GaO4Ta (space group Cmmm, orthorhombic) by WC -> hole mass (harmonic mean over directions) 1.859 m_e
Cr2In (space group I4/mmm, tetragonal) by HSE06 -> volume 14 Å³ per atom
ordered Sn0.5Ge0.5O (space group P4/nmm, tetragonal) by LDA (remark: without LO-TO splitting) -> highest zone-center phonon frequency 544 cm⁻¹
Na3InP2 (space group Ibam) by r2SCAN -> calculated band gap 1.3 eV [experiment: Na3InP2 (P21/c): band gap 1.37 eV (powder, UV-Vis reflectance)]
ordered ZnSe0.5Te0.5 (space group Pmn21, orthorhombic) by TPSS -> formation energy -0.5 eV per atom
Cd3Mg3S2Se4 (space group P3m1, trigonal) by PBEsol -> hole mass (harmonic mean over directions) 0.438 m_e, shear modulus (Hill average) 15.35 GPa, Young's modulus (Hill average) 41.94 GPa, elastic constant C11 74.48 GPa, elastic constant C12 44.57 GPa
AgCu (space group Amm2, orthorhombic) by PBEsol -> density of states within about 0.2 eV of the Fermi level 0.330 states/eV per atom
Cs2HgTe2 (space group I4/mmm, tetragonal) by HSEsol -> calculated smallest direct gap 2.393 eV, median energy of the optical transitions 5.385 eV
Li3NbO4 (space group I4/mmm) by PBEsol -> volume 9 Å³ per atom [experiment: Li3NbO4 (C2/m): volume 9.39 Å³/atom (20 K, diffraction)]
BaO6ScSrTa (space group Cm, monoclinic) by LDA (remark: doubtful: it includes the strain energy of another functional's geometry) -> formation energy -3.6 eV per atom
InGaSe2 (space group P21/m) by HLE16 -> mean electron effective mass 0.64 electron masses
AgCu3MgY (space group R3m, rhombohedral) by r2SCAN -> density 6.891 g/cm³, mean distance to the nearest neighbour 2.717 Å, lattice constant a 5.143 Å, lattice constant c 12.99 Å, mean distance from the Y site to its 16 nearest neighbours 3.083 Å